r2SCAN gives InCl [Cmcm] a lowest ω<sub>opt</sub>(Γ) (< 0 if imaginary) of 21.64 cm-1, a ⟨ε<sub>∞</sub>⟩ of 5.868 and a direction-averaged n(0) of 2.422.
PBEsol+DMFT predicts that TaVMn<sub>4</sub>Ga<sub>2</sub> [I4/mmm, No. 139] has a calculated E<sub>g</sub> of 0.0 eV.
r2SCAN+rVV10 predicts that Ge<sub>4</sub>S<sub>7</sub>O [P1, No. 1] has an average volume per atom of 22 Å³/atom.
M11 gives HfPbO<sub>4</sub> [I-4m2, No. 119] a calculated direct band gap of 8.236 eV.
MACE-MPA-0 (machine-learned potential) gives B<sub>2</sub>PSb [P-4m2, No. 115] (using the B<sub>2</sub>PAs cell parameters) a lowest ω<sub>opt</sub>(Γ) (< 0 if imaginary) of 131.7 cm-1.
PBEsol gives LaNbO4 [I41/a] (+1.6% biaxial strain in the (001) plane) a static dielectric constant κ of 18. When unstrained LaNbO4 (C2/c) is measured, the static permittivity is 19.3 (powder, microwave dielectric measurement).
r2SCAN+SOC gives ScZrV<sub>2</sub>P<sub>2</sub> [I4mm, No. 107] an electronic DOS in a window of about ±0.2 eV centered on the Fermi energy of 0.392 states/eV per atom.
SG4 predicts that Au<sub>2</sub>SnBi<sub>2</sub> [P2<sub>1</sub>/m, No. 11] has an electronic DOS in a window of about ±0.4 eV centered on the Fermi energy of 0.421 states/eV per atom.
r2SCAN gives ordered In<sub>0.2</sub>Ga<sub>0.4</sub>Al<sub>0.4</sub>N [Cm, No. 8] a lowest ω<sub>opt</sub>(Γ) (< 0 if imaginary) of 111.0 cm-1, a ⟨ε<sub>∞</sub>⟩ of 5.273 and a direction-averaged n(0) of 2.296.
PET-OMat-S (machine-learned potential) predicts that Sn<sub>6</sub>STe<sub>5</sub> [P-3m1, No. 164] (biaxial ε<sub>∥</sub> = -1.5%, (10-10) plane) has an average volume per atom of 31 Å³/atom.
r2SCAN+rVV10 predicts that Sr<sub>3</sub>Sc<sub>2</sub>O<sub>7</sub> [I4/mmm, No. 139] has a formation energy of -3.1 eV/atom.
r2SCAN predicts that LaYGaSn [Amm2, No. 38] (using the LaYGaAl cell parameters) has a ρ(300 K) of 67 micro-ohm cm.
r2SCAN gives BaCaAgAu<sub>2</sub> [I-4m2, No. 119] a product of resistivity and electron mean free path along the c direction of 14.11 10⁻¹⁶ Ω m².
PBEsol gives SrMgCu<sub>2</sub>Cd<sub>2</sub> [P-3m1, No. 164] a lowest ω<sub>opt</sub>(Γ) (< 0 if imaginary) of 63.15 cm-1.
PBEsol gives YTiIr<sub>2</sub>Al [I-4m2, No. 119] a lowest ω<sub>opt</sub>(Γ) (< 0 if imaginary) of 104.6 cm-1.
PBEsol predicts that Ti<sub>2</sub>Zn [P-62m, No. 189] has an electronic DOS in a window of about ±0.2 eV centered on the Fermi energy of 1.383 states/eV per atom, a Drude ħω_p (rms average over x, y and z) of 2.728 eV, an in-plane Drude plasma frequency of 2.900 eV, a c-axis unscreened plasma energy of 2.346 eV, a (ρλ)_avg over directions of 12.75 10⁻¹⁶ Ω m² and a product of resistivity and electron mean free path in the ab plane of 11.62 10⁻¹⁶ Ω m².
HSE06 predicts that Heusler ScCo<sub>2</sub>Sn (biaxial ε<sub>∥</sub> = +1.5%, (001) plane) (remark: doubtful) has a lowest ω<sub>opt</sub>(Γ) (< 0 if imaginary) of 146.3 cm-1.
HSE06 predicts that Zr<sub>5</sub>Co [P4/mmm, No. 123] ([100]–[001] shear strain: +3%) has a lowest ω<sub>opt</sub>(Γ) (< 0 if imaginary) of 64.41 cm-1.
HSE06 gives V<sub>2</sub>CuSi [P4/mmm, No. 123] (using the V<sub>2</sub>CuAl cell parameters) a calculated E<sub>g</sub> of 0.0 eV.
HSE06 predicts that K2AlTlTe4 [I-42m] has a formation energy of -0.8 eV/atom.
PET-OMAD-S (machine-learned potential) gives TaInS<sub>2</sub> [P-6m2, No. 187] (uniaxially strained by +2.4% along [0001], zero transverse strain) a strain-induced change in total energy of 4.332 meV per atom and a longitudinal stress in uniaxial tension (+) or compression (−) of 2.595 GPa.
LDA (VWN) predicts that GdTeSe<sub>2</sub>O [P4/nmm, No. 129] has a magnetization M of 1.4 μ_B/atom.
PBEsol gives Ti<sub>4</sub>N [Pm-3m, No. 221] a bulk modulus of 170 GPa.
HSE06 gives FeCo<sub>4</sub> [I4/m, No. 87] an electronic DOS in a window of about ±0.2 eV centered on the Fermi energy of 0.306 states/eV per atom, a spin polarisation in the vicinity of the Fermi level of -29.54 % and a largest atomic spin magnetic moment of 3.420 μ_B.
HSE06 predicts that RbK3Zn2As2H2 [Pm] (-2.4% uniaxial strain along [001]) has a calculated direct band gap of 2.566 eV.
PET-OMAD-S (machine-learned potential) gives WSnO4 [Pnna] (+1.5% biaxial strain in the (100) plane) a lowest ω<sub>opt</sub>(Γ) (< 0 if imaginary) of -36.40 cm-1.
PBEsol predicts that ZrAuAg<sub>2</sub> [I4/mmm, No. 139] has a Debye temperature from elastic wave velocities of 246.6 K.
r2SCAN predicts that YLaRu2Sn2 [P4mm] (on the lattice of CaLaRu2Sn2) has a phonon-limited basal-plane resistivity at 300 K of 54.13 micro-ohm cm, a phonon-limited resistivity along the c axis at 300 K of 76.58 micro-ohm cm, a λ<sub>ep</sub> of 0.364 and a 300 K electron mean free path of 4.116 nm.
HSE06 gives MgCd<sub>5</sub>S<sub>3</sub>Se<sub>3</sub> [P3m1, No. 156] a calculated direct band gap of 1.874 eV and a harmonic mean of the directional hole effective masses of 0.403 m0.
RS-DDH+SOC predicts that strontium orthosilicate [I4/mmm, No. 139] has a calculated E<sub>g</sub> of 6.8 eV.
rVV10 predicts that Pt3Pd6TlCd2 [C2/m] has an electronic DOS in a window of about ±0.4 eV centered on the Fermi energy of 0.834 states/eV per atom.
MACE-MPA-0 (machine-learned potential) gives SnPbHgO<sub>2</sub>Cl<sub>2</sub> [Cm, No. 8] a Debye temperature from elastic wave velocities of 147.3 K.